formula & symmetry & case & functional & remark & result & measured \\
\hline
CeCoAl4Si2 & P4/mmm & - & DFT-r2SCAN & the magnetic order is undecided & total magnetic moment per atom 0.00 μB per atom & - \\
NaMnCl3 & R-3 & (0001) surface & r2SCAN+U+rVV10 & - & ionization potential (IP) 7.58 eV & - \\
tetragonal CuInSiTe$_{4}$ & No. 82 & - & r2SCAN+rVV10 & - & total magnetic moment per atom 0.00 μB per atom & - \\
tetragonal KNaLaTaO$_{5}$ & No. 129 & - & DFT-r2SCAN & - & G 39 GPa; modulus of elasticity 100 GPa & - \\
trigonal La$_{3}$Bi$_{2}$Se & No. 164 & - & r2SCAN+rVV10 & - & total magnetic moment per atom 0.00 μB per atom & - \\
triclinic Mg$_{2}$Ga$_{2}$Se$_{2}$S$_{3}$ & No. 1 & - & DFT-r2SCAN & - & D$_{calc}$ 3.45 g/cm³; signed distance to the hull of all other phases (positive above) 61 meV/atom; cohesive energy per atom 3.68 eV/atom & - \\
rhombohedral Sc$_{4}$HfN$_{4}$ & No. 166 & - & DFT-r2SCAN & - & bulk modulus B 165 GPa & - \\
orthorhombic Er$_{2}$(SO$_{4}$)$_{3}$ & No. 60 & - & DFT-HSE06 & - & mean atomic volume 16.0 Å³ per atom & volume = 16.20 Å³/atom (diffraction) \\
orthorhombic Cu$_{2}$SiS$_{3}$ & No. 36 & - & Boltzmann equation in r2SCAN & - & off-diagonal share of the lattice thermal conductivity at 300 K from r2SCAN Boltzmann transport 2.05 %; ratio of maximum to minimum directional lattice thermal conductivity at 300 K from the Boltzmann transport equation with the r2SCAN functional 1.09; r2SCAN BTE phonon thermal conductivity κ$_{ph}$ in the direction of poorest heat conduction at 300 K 5.39 W m-1 K-1; r2SCAN BTE mode-averaged phonon linewidth normalized by frequency at 300 K 3.06 %; BTE-calculated mean phonon thermal conductivity κ$_{ph}$ at 300 K using the r²SCAN functional 5.65 W m-1 K-1 & thermal conductivity = 2.3 W/(m K) (high-temperature form, 300 K) \\
MgCd2O3 & Cmc21 & - & DFT-r2SCAN & - & D$_{calc}$ 5.66 g/cm³; signed distance to the hull of all other phases (positive above) 85 meV/atom; cohesive energy per atom 3.80 eV/atom & - \\
monoclinic ScHf$_{5}$N$_{5}$ & No. 12 & - & DFT-r2SCAN & - & ρ$_{el}$-ph (T = 300 K, lowest-resistivity direction) 30.04 μΩ·cm & - \\
tetragonal Zr$_{8}$Al & No. 139 & (001) surface plane & DFT-r2SCAN & - & vacuum work function 3.69 eV & - \\
orthorhombic VNiSi & No. 62 & - & DFT-r2SCAN & only rough, in a semimetal & intermediate-to-maximum principal plasma frequency ratio 0.78 & - \\
trigonal Bi$_{4}$MgTe$_{7}$ & No. 164 & - & r2SCAN+rVV10 & - & maximum directional lattice thermal conductivity at 300 K from the Boltzmann transport equation with r2SCAN 1.81 W m-1 K-1 & - \\
trigonal Co$_{2}$Ga$_{3}$ & No. 164 & - & DFT (LDA) & - & mean atomic volume 12.8 Å³ per atom & - \\
tetragonal CuGa$_{3}$As$_{2}$Te$_{2}$ & No. 115 & - & DFT-r2SCAN & - & ε$_{elec}$ from r2SCAN 12.24 & - \\
NaPt3Be2 & P4/mmm & spin-orbit: if heavy & the Boltzmann equation for a metal (on r2SCAN's electron-phonon coupling, with PBEsol's spin-orbit correction) & - & ρ$_{ph}$(300 K) from r2SCAN with any SOC correction 6.22 μΩ·cm; ρ$_{el}$-ph (T = 300 K, lowest-resistivity direction) 4.83 μΩ·cm; ρ$_{max}$/ρ$_{min}$ over crystal directions 3.03; r2SCAN electron mean free path at 300 K, including any spin-orbit correction 19.8 nm; τ$_{Drude}$ (300 K, r2SCAN, SOC-corrected where applicable) 19.6 fs; ρ(300 K) for 8 nm × 8 nm wire (r2SCAN, SOC-corrected where applicable) 14.9 μΩ·cm & - \\
monoclinic LaTaN$_{3}$ & No. 14 & gap: G0W0 & r2SCAN with the gap of G0W0@r2SCAN, with independent particles & - & largest principal static electronic refractive index n(0) 3.13; WDD single-effective-oscillator energy E$_{o}$ 4.3 eV & - \\
orthorhombic VCoAs & No. 62 & - & DFT-PBEsol & - & mean atomic volume 12.4 Å³ per atom & - \\
hexagonal ScAlCO & No. 186 & - & TASK & - & calculated E$_{g}$^dir − E$_{g}$ (TASK) 1.26 eV & - \\
monoclinic Fe$_{5}$Ga$_{2}$Si & No. 12 & (010) surface plane & DFT-r2SCAN & - & surface energy 1.66 J m-2 & - \\
WAlB & Cmcm & - & Eliashberg theory (on r2SCAN's linear response, with PBEsol's spin-orbit correction) & - & Sommerfeld constant from r2SCAN with any spin-orbit coupling correction included 1.58 mJ/(mol K²); anisotropic Migdal–Eliashberg critical temperature T$_{c}$ (r²SCAN, SOC-corrected where applicable) 0.0 K; electron-phonon mass enhancement parameter λ 0.24; isotropic Eliashberg T$_{c}$ 0.0 K; λ × mean-squared phonon energy from r2SCAN (SOC correction included, if any) 336 meV²; logarithmic average phonon frequency ω$_{log}$ in r2SCAN, including any spin-orbit correction 24.3 meV & - \\
Li2ZrWO6 & R3 & - & DFT-PBEsol & - & highest longitudinal piezoelectric stress constant 3.07 C/m²; maximum longitudinal piezoelectric coefficient d$_{33}$ 17.1 pC/N; g$_{33}$,max 39.9 mV m/N; maximum shear piezoelectric coefficient 34.0 pC/N; hydrostatic piezoelectric strain constant 3.0 pC/N; max. k_t² 10.9 % & - \\
YPtAs & P63/mmc & (10-13) surface & r2SCAN+rVV10 & - & surface energy 1.46 J m-2 & - \\
monoclinic CaFeF$_{5}$ & No. 14 & - & DFT-r2SCAN & - & G 29 GPa; modulus of elasticity 74 GPa & - \\
zinc-blende CdS & F-43m & - & r2SCANh & - & formation enthalpy -0.84 eV/atom & formation enthalpy = -147.6 kJ/mol, or -0.7651 eV/atom (powder, 298 K, oxide melt drop solution calorimetry) \\
monoclinic Sc$_{2}$V$_{3}$O$_{8}$ & No. 12 & - & r2SCAN with the gap of HSE06, with independent particles & - & film extinction coefficient at 365 nm 0.26; real part of the film's complex refractive index at 365 nm 1.92 & - \\
zinc-blende InP & F-43m & - & AMSET without the carriers' screening of phonons (r2SCAN's bands fitted to HSE06's, with spin-orbit coupling) & - & hole mobility at 600 K (AMSET) 51 cm²/(V s); AMSET-calculated p-type power factor maximized over carrier concentration at 600 K 40.0 μW/(cm K²); AMSET-predicted Seebeck coefficient α at n$_{h}$ = 10¹⁹ cm⁻³ and T = 600 K 421 μV/K; maximum p-type thermoelectric figure of merit at 600 K (assumed κ$_{L}$) 1.05; AMSET hole mobility along the second-best axis at 600 K 51 cm²/(V s); Fröhlich scattering rate for holes in the pristine material at 600 K 57.5 per ps & - \\
orthorhombic barium metaniobate & No. 20 & - & Boltzmann equation in r2SCAN & - & off-diagonal share of the lattice thermal conductivity at 300 K from r2SCAN Boltzmann transport 34.49 %; ratio of maximum to minimum directional lattice thermal conductivity at 300 K from the Boltzmann transport equation with the r2SCAN functional 1.27; r2SCAN phonon thermal conductivity κ$_{ph}$ in the direction of poorest heat conduction at 300 K 1.77 W m-1 K-1; r2SCAN BTE mode-averaged phonon linewidth normalized by frequency at 300 K 3.77 %; BTE-calculated mean phonon thermal conductivity κ$_{ph}$ at 300 K using the r²SCAN functional 1.95 W m-1 K-1 & - \\
cubic SrCd & No. 221 & (211) surface plane & DFT-r2SCAN & - & vacuum work function 2.69 eV & - \\
BiSbS3 & Pnma & - & r2SCAN+rVV10 & - & bulk modulus B 34 GPa & - \\
CaBiTaO5 & P21 & - & r2SCANh & - & calculated bandgap 4.40 eV & - \\